SevenNet-0 (machine-learned potential) gives AgZnF<sub>3</sub> in Pnma an average volume per atom of 13.3 Å³ per atom. Measurements on AgZnF3 (Pm-3m) find a volume of 11.77 Å³/atom (diffraction).
DFT (PBEsol) gives WMoN in R3m (at 6 GPa) an average volume per atom of 11.7 Å³ per atom.